When NaV3O8 [#11] is calculated with DD-RSH-CAM, the calculated E_gap is 5.02 eV.

We ran HSE06 on Tl2Mn2O7 [#227] and found that its calculated E_gap is 1.14 eV. As measured, it has an optical gap of 1.6 eV (pyrochlore, 295 K, approximate, from onset of optical conductivity, reflectivity Kramers-Kronig analysis).

We ran HSE06 on TiBe8Si7As4P12 [#1] and found that its calculated E_gap is 1.72 eV.

When CuGa7As6Te2 [P-4m2] is calculated with HSE06, the calculated E_gap is 0.85 eV.

We ran HSE06 on CuIn2PS2 [#119] and found that its calculated E_gap is 1.01 eV.

We ran r2SCANh on LuBi17Sc6O36 [#1] and found that its calculated E_gap is 3.50 eV.

When Sr2Zn3O5 [#71] is calculated with HSEsol, the calculated E_gap is 1.98 eV.

When Ba4Nb2O9 [#176] is calculated with HSE06, the calculated E_gap is 5.22 eV.

We ran GGA-PBEsol on CsW2O6 [#227] and found that its calculated E_gap is 0.00 eV.

We ran r²SCAN on Ag8Al7NbO16 [P-3m1] and found that its calculated E_gap is 0.00 eV.

When LaLuO3 [#62] is calculated with HSE06, the calculated E_gap is 6.39 eV. When it is measured, the optical gap is 5.6 eV (perovskite).

We ran HSE06 on TcGaGe [#139] and found that its calculated E_gap is 0.00 eV.

We ran HSE06 on MgMn4O8 [Imm2] and found that its calculated E_gap is 2.22 eV.

When ScSe2S [#63] is calculated with r2SCAN+rVV10, the calculated E_gap is 0.00 eV.

When PbTiO4 [#85] is calculated with G0W0 with spin-orbit coupling, the calculated E_gap is 3.13 eV.

When ZnGa2GeN4 [#31] is calculated with G0W0 with spin-orbit coupling, the calculated E_gap is 3.41 eV. Measurements on ZnGa2GeN4 (alloy, P63mc) find a band gap of 3.02 eV.

When Tm5Te8 [#12] is calculated with r2SCAN+rVV10 (remark: 4f levels left out), the calculated E_gap is 0.00 eV.

We ran DD-RSH-CAM with spin-orbit coupling on Cs2AgNbS4 [#70] and found that its calculated E_gap is 4.31 eV.

We ran HSE06 on Ga2Ge2O7 [P21/c] and found that its calculated E_gap is 4.48 eV.

When AgZnGaS3 [#20] is calculated with HSE06, the calculated E_gap is 2.44 eV.

When Te17Se12 [#1] is calculated with HSE06, the calculated E_gap is 0.99 eV.

When PtSnTe [#29] is calculated with HSE06 with spin-orbit coupling, the calculated E_gap is 0.17 eV.

We ran DD-r2SCANH on C6N16 [#176] and found that its calculated E_gap is 4.94 eV.

We ran an optimally tuned hybrid with spin-orbit coupling on Zn2In2O5 [#160] and found that its calculated E_gap is 2.99 eV. As measured, Zn2In2O5 (phase not stated) has a band gap of 2.9 eV (3.6e+20 carriers per cm³).